Relaxed structures from a DFT study of Ag on Ti's site in Pb2ZrTiO6 (R3m)

They can include metastable forms and reference structures, such as a clean host or a free molecule. Learned potentials proposed many of the starting structures, and made any amorphous part.

A periodic cell (1 Ag, 36 O, 12 Pb, 5 Ti and 6 Zr atoms, charge +1), relaxed in HSE06:
60
Lattice="5.7339 -6.621 -4.7477 -2.867 8.2762 -4.7477 5.7339 6.621 4.7477" pbc="T T T"
O 4.285 2.358 -7.558
Ag 2.857 1.655 -6.382
O 5.737 -1.657 -5.288
O 4.225 0.722 -5.301
O 2.925 3.298 -5.282
O 1.432 5.767 -5.299
O 4.336 5.812 -5.257
O 7.18 5.793 -5.306
Pb 2.992 -1.571 -4.765
Pb 5.634 3.292 -4.752
Pb 0.017 3.289 -4.741
Pb 2.806 8.285 -4.738
Zr 8.578 4.912 -3.867
Zr 5.834 -0.011 -3.822
Zr 2.84 4.975 -3.837
O 4.278 -0.904 -2.873
O 5.613 1.747 -2.859
O 8.501 6.729 -2.875
O 1.545 9.086 -2.874
O 7.303 9.159 -2.868
O 7.304 -0.852 -2.815
O 7.078 4.044 -2.833
O 1.344 4.051 -2.841
O 4.375 4.112 -2.848
O 2.829 6.704 -2.849
O 4.255 8.993 -2.843
Pb 3.029 1.635 -2.456
Pb 5.581 -3.273 -2.429
Pb 8.77 1.676 -2.424
Pb -0.005 6.603 -2.403
Pb 5.637 6.639 -2.43
Ti 2.825 -1.659 -1.468
Ti 0.049 3.307 -1.459
Ti 5.775 3.331 -1.49
Ti 2.861 8.283 -1.46
Ti 8.573 -1.678 -1.45
O 2.941 -0.003 -0.556
O 10.034 2.491 -0.554
O 5.71 4.956 -0.56
O 1.405 7.483 -0.562
O 7.108 7.52 -0.571
O 8.732 -0.007 -0.537
O 1.383 2.446 -0.517
O 7.123 2.442 -0.521
O 4.271 2.514 -0.533
O 4.252 7.425 -0.549
O 2.883 9.939 -0.542
O 4.295 12.47 -0.534
Pb 2.97 4.943 0.005
Zr 2.875 1.666 0.863
Zr 8.529 1.695 0.868
Zr 5.78 6.608 0.884
O 2.913 3.409 1.894
O 8.644 3.406 1.91
O 4.299 5.724 1.891
O 7.298 5.777 1.899
O 5.631 8.364 1.895
O 4.362 10.742 1.904
Pb 5.636 3.324 2.325
Pb 5.629 6.613 4.593

A periodic cell (1 Ag, 36 O, 12 Pb, 5 Ti and 6 Zr atoms, net moment 1 μB), relaxed in HSE06:
60
Lattice="5.7339 -6.621 -4.7477 -2.867 8.2762 -4.7477 5.7339 6.621 4.7477" pbc="T T T"
O 4.376 2.276 -7.765
Ag 2.853 1.647 -6.375
O 5.757 -1.677 -5.32
O 4.242 0.712 -5.299
O 2.982 3.341 -5.317
O 1.404 5.761 -5.313
O 4.273 5.834 -5.307
O 7.12 5.752 -5.297
Pb 2.931 -1.615 -4.767
Pb 5.637 3.309 -4.763
Pb 2.938 8.263 -4.752
Zr 5.759 -0.005 -3.871
Zr 8.586 4.913 -3.877
Zr 2.841 4.965 -3.854
O 4.237 -0.956 -2.896
O 7.243 -0.856 -2.875
O 5.608 1.734 -2.88
O 1.356 3.994 -2.879
O 4.385 4.12 -2.882
O 2.804 6.705 -2.868
O 4.292 8.964 -2.855
O 1.598 9.108 -2.905
O 7.305 9.138 -2.885
O 7.087 4.013 -2.85
O 8.493 6.674 -2.847
Pb 2.985 1.661 -2.47
Pb 5.812 -3.256 -2.414
Pb 8.713 1.662 -2.423
Pb -0.058 6.635 -2.439
Pb 5.695 6.66 -2.395
Ti 2.887 -1.666 -1.488
Ti 8.635 -1.659 -1.466
Ti 0.022 3.306 -1.485
Ti 5.776 3.326 -1.499
Ti 2.836 8.256 -1.481
O 2.926 0.002 -0.628
O 8.63 -0.006 -0.569
O 1.37 2.411 -0.569
O 4.264 2.515 -0.612
O 9.994 2.527 -0.561
O 5.702 4.928 -0.553
O 1.368 7.497 -0.591
O 2.918 9.939 -0.574
O 7.107 2.433 -0.525
O 4.157 7.369 -0.527
O 6.907 7.515 -0.523
O 4.262 12.502 -0.54
Pb 0.144 0.018 -0.115
Pb 2.89 4.99 -0.005
Pb 5.771 9.838 -0.01
Zr 2.962 1.691 0.835
Zr 8.607 1.672 0.867
Zr 5.733 6.582 0.904
O 2.787 3.388 1.881
O 8.499 3.392 1.9
O 4.193 5.678 1.895
O 7.249 5.765 1.888
O 5.561 8.343 1.903
O 4.371 10.744 1.89
Pb 5.825 3.303 2.34

A periodic cell (1 Ag, 36 O, 12 Pb, 5 Ti and 6 Zr atoms, charge -1, net moment 2 μB), relaxed in HSE06 with forces of up to 0.16 eV/Å left:
60
Lattice="5.7339 -6.621 -4.7477 -2.867 8.2762 -4.7477 5.7339 6.621 4.7477" pbc="T T T"
O 4.371 2.262 -7.71
Ag 2.854 1.651 -6.341
O 5.841 -1.717 -5.285
O 4.316 0.566 -5.27
O 3.019 3.465 -5.272
O 7.104 5.692 -5.343
O 1.377 5.765 -5.287
O 4.269 5.923 -5.279
Pb 2.945 -1.569 -4.771
Pb 5.616 3.316 -4.77
Pb 2.886 8.253 -4.748
Zr 8.585 4.889 -3.91
Zr 5.756 -0.004 -3.845
Zr 2.836 4.969 -3.837
O 8.408 6.645 -2.962
O 7.295 9.233 -2.978
O 4.268 -0.98 -2.872
O 7.319 -0.816 -2.868
O 5.574 1.742 -2.88
O 1.377 3.974 -2.864
O 7.107 3.971 -2.877
O 4.417 4.178 -2.872
O 2.767 6.747 -2.866
O 4.295 8.955 -2.873
O 1.585 9.151 -2.898
Pb 5.743 -3.331 -2.397
Pb 2.928 1.624 -2.431
Pb 8.678 1.66 -2.441
Pb -0.091 6.629 -2.413
Pb 5.744 6.676 -2.424
Ti 2.869 -1.677 -1.486
Ti 8.594 -1.65 -1.478
Ti 0.011 3.306 -1.477
Ti 5.75 3.338 -1.508
Ti 2.839 8.232 -1.488
O 2.958 0.008 -0.622
O 8.694 0.01 -0.591
O 1.355 2.366 -0.581
O 7.081 2.41 -0.565
O 4.242 2.557 -0.6
O 9.961 2.572 -0.598
O 5.759 4.943 -0.568
O 1.381 7.503 -0.574
O 2.95 9.924 -0.594
O 4.248 12.501 -0.574
O 4.166 7.354 -0.532
O 6.92 7.534 -0.533
Pb 2.87 4.975 0.007
Pb 5.769 9.851 -0.01
Zr 2.916 1.666 0.833
Zr 8.563 1.705 0.847
Zr 5.735 6.59 0.89
O 2.732 3.377 1.876
O 8.486 3.414 1.895
O 4.25 5.621 1.879
O 7.29 5.828 1.873
O 5.547 8.352 1.879
O 4.4 10.789 1.883
Pb 5.736 3.305 2.326
Pb 5.747 6.61 4.698

A periodic cell (1 Ag, 36 O, 12 Pb, 5 Ti and 6 Zr atoms, charge -2, net moment 1 μB), relaxed in HSE06 with forces of up to 0.11 eV/Å left:
60
Lattice="5.7339 -6.621 -4.7477 -2.867 8.2762 -4.7477 5.7339 6.621 4.7477" pbc="T T T"
O 1.614 2.672 -7.734
Ag 2.853 1.67 -6.278
O 5.886 -1.749 -5.259
O 4.298 0.505 -5.268
O 3.089 3.514 -5.262
O 7.074 5.65 -5.333
O 1.377 5.762 -5.286
O 4.254 5.974 -5.268
Pb 2.967 -1.593 -4.79
Pb 5.608 3.346 -4.776
Pb -2.802 8.268 -4.751
Pb 2.919 8.252 -4.761
Zr 5.753 -0.002 -3.868
Zr 8.587 4.901 -3.895
Zr 2.827 4.974 -3.833
O -1.211 8.74 -3.159
O 4.296 -1.05 -2.908
O 7.333 -0.79 -2.882
O 5.549 1.727 -2.883
O 1.385 3.946 -2.868
O 7.117 3.944 -2.869
O 4.428 4.205 -2.873
O 8.335 6.631 -2.947
O 2.734 6.763 -2.861
O 1.656 9.228 -2.922
O 4.359 8.915 -2.823
Pb 2.951 1.631 -2.462
Pb -0.14 6.679 -2.456
Pb 5.764 -3.325 -2.4
Pb 8.676 1.677 -2.432
Pb 5.797 6.694 -2.431
Ti 2.89 -1.669 -1.496
Ti 8.601 -1.649 -1.476
Ti 0.019 3.313 -1.475
Ti 5.758 3.351 -1.503
Ti 2.828 8.217 -1.481
O 3.087 0.025 -0.709
O 8.694 0.013 -0.584
O 1.356 2.341 -0.599
O 4.233 2.585 -0.649
O 9.937 2.623 -0.579
O 1.306 7.561 -0.609
O 2.989 9.928 -0.59
O 7.062 2.399 -0.542
O 5.762 4.929 -0.546
O 6.661 7.572 -0.525
O 4.257 12.549 -0.538
O 4.006 7.29 -0.441
Pb 2.863 5.003 -0.006
Pb 5.75 9.8 -0.025
Zr 2.957 1.695 0.807
Zr 8.587 1.695 0.862
Zr 5.716 6.572 0.931
O 2.671 3.349 1.907
O 8.444 3.403 1.915
O 4.228 5.554 1.892
O 7.313 5.853 1.873
O 5.476 8.345 1.904
O 4.39 10.813 1.914
Pb 5.763 3.273 2.334

A periodic cell (1 Ag, 36 O, 12 Pb, 5 Ti and 6 Zr atoms, charge -3), relaxed in HSE06:
60
Lattice="5.7339 -6.621 -4.7477 -2.867 8.2762 -4.7477 5.7339 6.621 4.7477" pbc="T T T"
Pb 2.855 1.644 -9.377
O 4.439 2.193 -7.807
Ag 3.269 1.88 -5.702
O 7.061 5.656 -5.358
O 4.396 0.152 -5.344
O 2.424 3.757 -5.344
O 4.237 5.879 -5.317
O 6.034 -1.844 -5.175
O 1.359 6.058 -5.166
Pb 0.217 3.184 -4.872
Pb 2.984 -1.613 -4.832
Pb 5.883 3.344 -4.766
Zr 5.8 -0.017 -3.869
Zr 8.706 4.873 -3.901
Zr 2.888 5.025 -3.816
O 8.366 6.581 -2.999
O 7.161 9.091 -3.039
O 1.58 9.167 -2.973
O 4.334 -1.047 -2.878
O 7.383 -0.813 -2.896
O 5.624 1.704 -2.896
O 7.119 3.966 -2.914
O 4.402 4.107 -2.919
O 1.39 4.007 -2.845
O 2.766 6.786 -2.833
O 4.274 9.016 -2.757
Pb 5.551 -3.321 -2.492
Pb 2.928 1.694 -2.451
Pb -0.082 6.719 -2.487
Pb 6.124 6.895 -2.508
Pb 8.769 1.633 -2.404
Ti 8.542 -1.658 -1.487
Ti 2.873 -1.642 -1.496
Ti 0.049 3.327 -1.479
Ti 5.758 3.385 -1.516
Ti 2.897 8.221 -1.493
O 3.045 0.101 -0.724
O 8.622 0.003 -0.6
O 1.437 2.349 -0.631
O 7.1 2.46 -0.573
O 4.275 2.579 -0.642
O 5.777 4.946 -0.57
O 1.291 7.557 -0.627
O 2.781 9.942 -0.601
O 4.263 12.495 -0.562
O 9.991 2.582 -0.535
O 6.781 7.607 -0.504
O 4.024 7.384 -0.378
Pb 5.6 -0.039 -0.063
Pb 2.888 4.976 -0.021
Zr 2.881 1.692 0.799
Zr 8.485 1.705 0.859
Zr 5.742 6.589 0.913
O 7.337 5.81 1.836
O 2.791 3.388 1.859
O 4.269 5.598 1.908
O 5.564 8.326 1.927
O 8.656 3.36 2.017
O 4.397 10.82 2.032
Pb 5.589 3.315 2.34

A periodic cell (1 Ag, 36 O, 12 Pb, 5 Ti and 6 Zr atoms, charge -1), relaxed in HSE06 with forces of up to 0.14 eV/Å left:
60
Lattice="5.7339 -6.621 -4.7477 -2.867 8.2762 -4.7477 5.7339 6.621 4.7477" pbc="T T T"
O 1.627 2.589 -7.643
Ag 2.86 1.665 -6.339
O 5.808 -1.702 -5.304
O 4.216 0.662 -5.276
O 3.045 3.367 -5.297
O 1.395 5.741 -5.317
O 7.087 5.715 -5.28
O 4.239 5.89 -5.306
Pb 2.948 -1.645 -4.792
Pb 5.629 3.34 -4.773
Zr 5.745 0.003 -3.902
Zr 8.586 4.934 -3.865
Zr 2.823 4.962 -3.862
O -1.188 8.745 -3.205
O 4.273 -1.044 -2.942
O 7.257 -0.813 -2.895
O 5.566 1.728 -2.883
O 1.368 3.947 -2.883
O 4.399 4.167 -2.891
O 2.739 6.72 -2.873
O 1.674 9.208 -2.931
O 7.11 3.984 -2.844
O 8.422 6.669 -2.819
O 4.359 8.914 -2.801
Pb 3.001 1.669 -2.497
Pb -0.102 6.673 -2.502
Pb 5.814 -3.245 -2.43
Pb 8.69 1.674 -2.426
Pb 5.723 6.68 -2.389
Ti 2.902 -1.656 -1.501
Ti 8.637 -1.659 -1.466
Ti 0.018 3.313 -1.486
Ti 5.776 3.341 -1.492
Ti 2.817 8.246 -1.482
O 3.092 0.018 -0.72
O 4.241 2.571 -0.662
O 8.642 0.003 -0.568
O 1.347 2.373 -0.58
O 1.287 7.567 -0.63
O 2.96 9.95 -0.569
O 7.069 2.408 -0.5
O 9.951 2.591 -0.54
O 5.718 4.924 -0.533
O 3.997 7.294 -0.46
O 6.654 7.566 -0.506
O 4.26 12.574 -0.506
Pb 0.163 0.033 -0.083
Pb 5.807 -0.025 -0.031
Pb 2.872 5.022 -0.019
Pb 5.751 9.789 -0.035
Zr 2.988 1.719 0.807
Zr 8.621 1.66 0.876
Zr 5.719 6.572 0.943
O 2.709 3.36 1.92
O 8.435 3.374 1.917
O 4.175 5.606 1.903
O 7.282 5.811 1.897
O 5.468 8.337 1.931
O 4.362 10.787 1.918
Pb 5.838 3.269 2.338

A periodic cell (1 Ag, 36 O, 12 Pb, 5 Ti and 6 Zr atoms, charge +1), relaxed in DD-RSH-CAM with forces of up to 0.12 eV/Å left:
60
Lattice="5.7339 -6.621 -4.7477 -2.867 8.2762 -4.7477 5.7339 6.621 4.7477" pbc="T T T"
O 4.257 2.374 -7.584
Ag 2.851 1.655 -6.394
O 5.706 -1.656 -5.295
O 4.233 0.753 -5.329
O 2.892 3.304 -5.316
O 1.445 5.789 -5.307
O 4.347 5.79 -5.259
O 7.192 5.813 -5.315
Pb 3.011 -1.562 -4.743
Pb 0.013 3.287 -4.712
Pb 5.619 3.29 -4.727
Pb 2.801 8.288 -4.715
Zr 8.571 4.902 -3.862
Zr 5.856 -0.02 -3.804
Zr 2.838 4.99 -3.82
O 4.266 -0.869 -2.886
O 5.642 1.744 -2.866
O 1.322 4.08 -2.851
O 4.351 4.075 -2.857
O 8.52 6.73 -2.891
O 4.227 9.03 -2.853
O 1.521 9.05 -2.879
O 7.282 9.126 -2.891
O 7.304 -0.882 -2.811
O 7.049 4.068 -2.843
O 2.856 6.712 -2.849
Pb 5.571 -3.3 -2.401
Pb 3.039 1.622 -2.426
Pb 8.79 1.673 -2.4
Pb -0.012 6.628 -2.376
Pb 5.656 6.648 -2.394
Ti 2.827 -1.661 -1.465
Ti 0.058 3.313 -1.457
Ti 5.776 3.329 -1.49
Ti 2.858 8.285 -1.458
Ti 8.569 -1.678 -1.44
O 2.922 -0.006 -0.567
O 10.057 2.468 -0.567
O 5.679 4.957 -0.572
O 1.414 7.46 -0.568
O 4.263 7.455 -0.56
O 7.119 7.495 -0.593
O 2.847 9.941 -0.555
O 8.706 -0.01 -0.543
O 1.41 2.481 -0.53
O 4.292 2.485 -0.542
O 7.144 2.47 -0.539
O 4.309 12.443 -0.547
Pb 11.35 -0.014 -0.114
Pb 2.99 4.939 0.029
Zr 2.874 1.67 0.869
Zr 8.517 1.703 0.871
Zr 5.784 6.604 0.901
O 2.946 3.407 1.892
O 8.683 3.412 1.9
O 4.284 5.748 1.88
O 7.293 5.751 1.893
O 5.666 8.366 1.886
O 4.343 10.707 1.894
Pb 5.64 3.328 2.36

A periodic cell (1 Ag, 36 O, 12 Pb, 5 Ti and 6 Zr atoms, net moment 1 μB), relaxed in DD-RSH-CAM with forces of up to 0.12 eV/Å left:
60
Lattice="5.7339 -6.621 -4.7477 -2.867 8.2762 -4.7477 5.7339 6.621 4.7477" pbc="T T T"
O 4.381 2.317 -7.802
Ag 2.841 1.641 -6.362
O 5.722 -1.682 -5.324
O 4.256 0.742 -5.307
O 2.949 3.338 -5.32
O 1.427 5.785 -5.328
O 4.292 5.802 -5.318
O 7.139 5.77 -5.314
Pb 2.943 -1.641 -4.74
Pb 5.615 3.306 -4.736
Pb 2.946 8.265 -4.735
Zr 5.762 -0.009 -3.86
Zr 8.569 4.916 -3.867
Zr 2.825 4.969 -3.845
O 4.223 -0.929 -2.901
O 7.232 -0.886 -2.88
O 5.639 1.736 -2.891
O 1.327 4.032 -2.883
O 7.057 4.044 -2.862
O 4.362 4.098 -2.889
O 2.853 6.713 -2.877
O 4.274 9.002 -2.863
O 1.589 9.076 -2.904
O 7.298 9.112 -2.893
O 8.541 6.678 -2.848
Pb 5.806 -3.281 -2.38
Pb 2.985 1.654 -2.44
Pb 8.718 1.665 -2.394
Pb 5.66 6.642 -2.379
Pb -0.091 6.671 -2.409
Pb 2.963 11.568 -2.37
Ti 2.894 -1.664 -1.491
Ti 8.632 -1.664 -1.463
Ti 0.028 3.31 -1.488
Ti 5.777 3.326 -1.496
Ti 2.83 8.258 -1.481
O 2.915 -0.002 -0.648
O 8.595 -0.014 -0.572
O 1.4 2.45 -0.592
O 4.295 2.483 -0.629
O 10.019 2.493 -0.572
O 5.681 4.931 -0.564
O 1.383 7.467 -0.6
O 2.894 9.935 -0.58
O 4.287 12.469 -0.556
O 7.135 2.463 -0.548
O 4.178 7.392 -0.548
O 6.884 7.51 -0.549
Pb 0.157 0.036 -0.066
Pb 2.874 4.987 0.018
Pb 5.739 9.844 0.018
Zr 2.977 1.699 0.842
Zr 8.611 1.666 0.873
Zr 5.72 6.567 0.926
O 2.833 3.403 1.868
O 8.546 3.399 1.882
O 4.173 5.716 1.894
O 7.241 5.74 1.872
O 5.602 8.342 1.891
O 4.343 10.704 1.879

A periodic cell (1 Ag, 36 O, 12 Pb, 5 Ti and 6 Zr atoms, charge -1, net moment 2 μB), relaxed in DD-RSH-CAM with forces of up to 0.11 eV/Å left:
60
Lattice="5.7339 -6.621 -4.7477 -2.867 8.2762 -4.7477 5.7339 6.621 4.7477" pbc="T T T"
O 4.317 2.354 -7.716
Pb 2.87 4.949 -7.092
Ag 2.848 1.653 -6.335
O 7.143 5.752 -5.364
O 5.759 -1.714 -5.305
O 4.367 0.646 -5.273
O 2.927 3.475 -5.275
O 1.412 5.825 -5.304
O 4.3 5.858 -5.3
Pb 2.951 -1.552 -4.737
Pb 5.602 3.322 -4.729
Pb -2.86 8.262 -4.746
Pb 2.895 8.255 -4.721
Zr 8.574 4.883 -3.903
Zr 5.763 0.004 -3.839
Zr 2.828 4.971 -3.827
O 8.527 6.641 -2.969
O 7.229 9.136 -2.986
O 4.229 -0.9 -2.875
O 7.283 -0.884 -2.877
O 5.652 1.748 -2.887
O 1.327 4.046 -2.873
O 7.048 4.043 -2.89
O 4.371 4.113 -2.875
O 2.847 6.752 -2.877
O 4.242 9.027 -2.894
O 1.541 9.068 -2.904
Pb 2.924 1.619 -2.404
Pb 8.703 1.665 -2.397
Pb -0.096 6.655 -2.365
Pb 5.753 6.673 -2.373
Ti 2.865 -1.678 -1.49
Ti 8.594 -1.649 -1.485
Ti 0.016 3.307 -1.484
Ti 5.747 3.33 -1.509
Ti 2.842 8.236 -1.497
O 2.887 0.004 -0.633
O 8.624 0.005 -0.608
O 1.402 2.433 -0.603
O 4.278 2.48 -0.617
O 7.127 2.473 -0.595
O 10.005 2.504 -0.613
O 5.691 4.936 -0.58
O 1.426 7.439 -0.582
O 4.213 7.418 -0.563
O 2.877 9.924 -0.617
O 4.284 12.425 -0.599
O 6.962 7.445 -0.533
Pb 2.868 4.971 0.031
Pb 5.766 9.84 0.026
Zr 2.912 1.667 0.844
Zr 8.559 1.711 0.844
Zr 5.736 6.579 0.897
O 2.824 3.389 1.858
O 8.584 3.428 1.874
O 4.196 5.697 1.864
O 7.258 5.754 1.866
O 5.628 8.349 1.867
O 4.363 10.702 1.861
Pb 5.728 3.302 2.366

A periodic cell (1 Ag, 36 O, 12 Pb, 5 Ti and 6 Zr atoms, charge -2, net moment 1 μB), relaxed in DD-RSH-CAM with forces of up to 0.14 eV/Å left:
60
Lattice="5.7339 -6.621 -4.7477 -2.867 8.2762 -4.7477 5.7339 6.621 4.7477" pbc="T T T"
Pb 2.899 4.972 -7.089
Ag 2.848 1.676 -6.259
O 7.109 5.697 -5.36
O 5.797 -1.745 -5.275
O 4.343 0.579 -5.266
O 3.015 3.542 -5.258
O 1.413 5.814 -5.304
O 4.277 5.925 -5.291
Pb 2.993 -1.592 -4.746
Pb 5.583 3.36 -4.731
Pb 2.932 8.244 -4.735
Pb -2.807 8.266 -4.71
Zr 5.76 0.01 -3.863
Zr 8.582 4.89 -3.897
Zr 2.81 4.976 -3.815
O -1.241 8.815 -3.149
O 8.438 6.622 -2.963
O 7.293 9.205 -2.989
O 4.265 -0.97 -2.901
O 7.3 -0.845 -2.891
O 5.612 1.744 -2.897
O 1.336 3.994 -2.875
O 7.063 4.011 -2.884
O 4.39 4.159 -2.874
O 2.793 6.774 -2.879
O 4.309 8.973 -2.855
O 1.616 9.157 -2.933
Pb 2.948 1.62 -2.429
Pb 8.709 1.679 -2.393
Pb -0.163 6.729 -2.415
Pb 5.793 6.686 -2.379
Pb 2.886 11.536 -2.362
Ti 2.883 -1.674 -1.497
Ti 8.603 -1.647 -1.484
Ti 0.022 3.316 -1.478
Ti 5.762 3.344 -1.507
Ti 2.826 8.218 -1.496
O 3.007 0.018 -0.711
O 4.273 2.512 -0.667
O 8.641 0.013 -0.603
O 1.398 2.4 -0.622
O 7.109 2.453 -0.578
O 9.969 2.558 -0.6
O 5.708 4.921 -0.554
O 1.346 7.492 -0.62
O 2.923 9.927 -0.621
O 4.281 12.476 -0.573
O 4.055 7.339 -0.485
O 6.698 7.5 -0.506
Pb 2.854 5.021 0.016
Pb 5.75 9.767 0.024
Zr 2.957 1.712 0.808
Zr 8.591 1.696 0.856
Zr 5.721 6.547 0.94
O 2.755 3.374 1.885
O 8.54 3.417 1.89
O 4.176 5.626 1.878
O 7.291 5.781 1.868
O 5.541 8.333 1.895
O 4.355 10.723 1.89

A periodic cell (1 Ag, 36 O, 12 Pb, 5 Ti and 6 Zr atoms, charge -1), relaxed in DD-RSH-CAM with forces of up to 0.12 eV/Å left:
60
Lattice="5.7339 -6.621 -4.7477 -2.867 8.2762 -4.7477 5.7339 6.621 4.7477" pbc="T T T"
Ag 2.86 1.667 -6.349
O 5.715 -1.693 -5.318
O 4.276 0.757 -5.309
O 2.97 3.375 -5.31
O 1.436 5.786 -5.34
O 4.273 5.839 -5.315
O 7.127 5.767 -5.302
Pb 2.953 8.246 -4.75
Pb 2.952 -1.666 -4.749
Pb 5.599 3.336 -4.741
Zr 5.744 0.006 -3.891
Zr 8.581 4.927 -3.853
Zr 2.81 4.965 -3.85
O -1.215 8.846 -3.193
O 4.229 -0.962 -2.937
O 7.211 -0.869 -2.894
O 5.617 1.741 -2.902
O 1.322 3.999 -2.888
O 7.055 4.048 -2.86
O 4.353 4.112 -2.896
O 2.808 6.726 -2.886
O 1.63 9.131 -2.934
O 7.314 9.127 -2.899
O 8.533 6.677 -2.842
O 4.305 8.979 -2.833
Pb 3.002 1.654 -2.464
Pb -0.137 6.745 -2.465
Pb 5.823 -3.241 -2.377
Pb 8.733 1.667 -2.404
Pb 2.985 11.529 -2.366
Pb 5.689 6.674 -2.326
Ti 2.9 -1.662 -1.499
Ti 8.644 -1.661 -1.464
Ti 0.02 3.33 -1.488
Ti 5.784 3.332 -1.499
Ti 2.811 8.249 -1.493
O 2.995 0.002 -0.716
O 4.286 2.494 -0.679
O 8.596 -0.003 -0.571
O 1.385 2.444 -0.603
O 9.983 2.529 -0.56
O 1.331 7.499 -0.629
O 2.9 9.943 -0.585
O 7.115 2.462 -0.541
O 5.657 4.907 -0.54
O 4.041 7.336 -0.503
O 6.685 7.492 -0.478
O 4.288 12.494 -0.537
Pb 0.18 0.039 -0.058
Pb 2.862 5.054 0.009
Pb 5.752 9.749 0.009
Zr 3.002 1.748 0.806
Zr 8.626 1.65 0.874
Zr 5.727 6.546 0.958
O 2.797 3.399 1.899
O 8.523 3.386 1.881
O 4.118 5.697 1.9
O 7.253 5.722 1.9
O 5.532 8.335 1.923
O 4.321 10.705 1.902

A periodic cell (36 O, 12 Pb, 6 Ti and 6 Zr atoms), relaxed in HSE06 with forces of up to 0.10 eV/Å left:
60
Lattice="5.7339 -6.621 -4.7477 -2.867 8.2762 -4.7477 5.7339 6.621 4.7477" pbc="T T T"
O 4.235 2.386 -7.624
Ti 2.858 1.657 -6.235
O 5.733 -1.663 -5.33
O 4.252 0.793 -5.323
O 2.893 3.303 -5.33
O 1.394 5.766 -5.315
O 4.281 5.817 -5.317
O 7.127 5.768 -5.309
Pb 2.903 -1.655 -4.749
Pb 5.716 3.308 -4.744
Pb -2.832 8.271 -4.749
Zr 5.752 -0.004 -3.865
Zr 2.856 4.97 -3.863
Zr 8.59 4.957 -3.865
O 4.223 -0.916 -2.887
O 7.248 -0.872 -2.878
O 5.633 1.739 -2.872
O 1.35 4.037 -2.877
O 7.081 4.042 -2.868
O 4.37 4.105 -2.885
O 2.818 6.712 -2.872
O 8.56 6.707 -2.873
O 4.245 9.003 -2.879
O 1.533 9.076 -2.881
O 7.258 9.059 -2.88
Pb 5.796 -3.288 -2.413
Pb 2.971 1.678 -2.425
Pb 8.709 1.66 -2.431
Pb -0.025 6.633 -2.415
Pb 5.73 6.669 -2.417
Ti 2.878 -1.652 -1.483
Ti 8.622 -1.659 -1.485
Ti 0.028 3.308 -1.485
Ti 5.764 3.319 -1.486
Ti 2.857 8.267 -1.487
O 2.886 -0.005 -0.579
O 8.618 -0.006 -0.585
O 1.384 2.459 -0.555
O 4.264 2.512 -0.576
O 10.004 2.513 -0.575
O 5.73 4.957 -0.574
O 4.255 7.42 -0.57
O 1.406 7.48 -0.571
O 7.135 7.474 -0.571
O 2.898 9.926 -0.582
O 4.284 12.44 -0.568
O 7.109 2.454 -0.55
Pb 5.762 0.008 -0.004
Pb 2.907 4.972 -0.007
Pb 5.728 9.937 0
Zr 2.886 1.654 0.883
Zr 8.618 1.657 0.879
Zr 5.754 6.612 0.881
O 2.809 3.4 1.874
O 8.532 3.396 1.88
O 4.22 5.716 1.867
O 7.246 5.751 1.874
O 5.628 8.359 1.872
O 4.378 10.73 1.864
Pb 5.804 3.305 2.329

A periodic cell (36 O, 12 Pb, 6 Ti and 6 Zr atoms), relaxed in DD-RSH-CAM with forces of up to 0.17 eV/Å left:
60
Lattice="5.7339 -6.621 -4.7477 -2.867 8.2762 -4.7477 5.7339 6.621 4.7477" pbc="T T T"
Pb 2.878 1.659 -9.479
O 4.227 2.411 -7.634
Ti 2.867 1.656 -6.245
O 5.733 -1.667 -5.337
O 4.28 0.815 -5.338
O 2.876 3.304 -5.339
O 1.419 5.787 -5.331
O 4.302 5.804 -5.328
O 7.15 5.782 -5.336
Pb 2.902 -1.649 -4.726
Pb 5.719 3.314 -4.724
Pb 2.879 8.279 -4.731
Zr 5.757 -0.003 -3.857
Zr 2.862 4.961 -3.854
Zr 8.595 4.959 -3.862
O 4.226 -0.88 -2.888
O 7.255 -0.888 -2.882
O 5.693 1.749 -2.888
O 1.342 4.066 -2.883
O 4.378 4.093 -2.886
O 7.076 4.073 -2.877
O 2.848 6.721 -2.883
O 8.583 6.714 -2.89
O 4.228 9.036 -2.887
O 1.522 9.059 -2.886
O 7.257 9.055 -2.887
Pb 5.754 -3.31 -2.389
Pb 2.941 1.639 -2.384
Pb 8.7 1.66 -2.4
Pb -0.028 6.64 -2.394
Pb 5.737 6.651 -2.398
Ti 2.872 -1.669 -1.487
Ti 8.598 -1.654 -1.489
Ti 0.027 3.316 -1.486
Ti 5.76 3.313 -1.486
Ti 2.866 8.259 -1.492
O 2.881 -0.011 -0.592
O 8.617 -0.014 -0.589
O 1.411 2.479 -0.579
O 4.302 2.488 -0.582
O 7.153 2.484 -0.573
O 10.035 2.486 -0.59
O 5.733 4.956 -0.591
O 4.273 7.437 -0.587
O 1.434 7.455 -0.585
O 7.164 7.459 -0.59
O 2.869 9.928 -0.589
O 4.307 12.419 -0.585
Pb 2.895 4.958 0.022
Pb 5.717 9.922 0.024
Zr 2.876 1.651 0.878
Zr 8.603 1.656 0.884
Zr 5.75 6.61 0.884
O 2.859 3.396 1.864
O 8.605 3.407 1.868
O 4.221 5.73 1.857
O 7.258 5.742 1.858
O 5.678 8.364 1.856
O 4.369 10.709 1.864
Pb 5.726 3.305 2.364
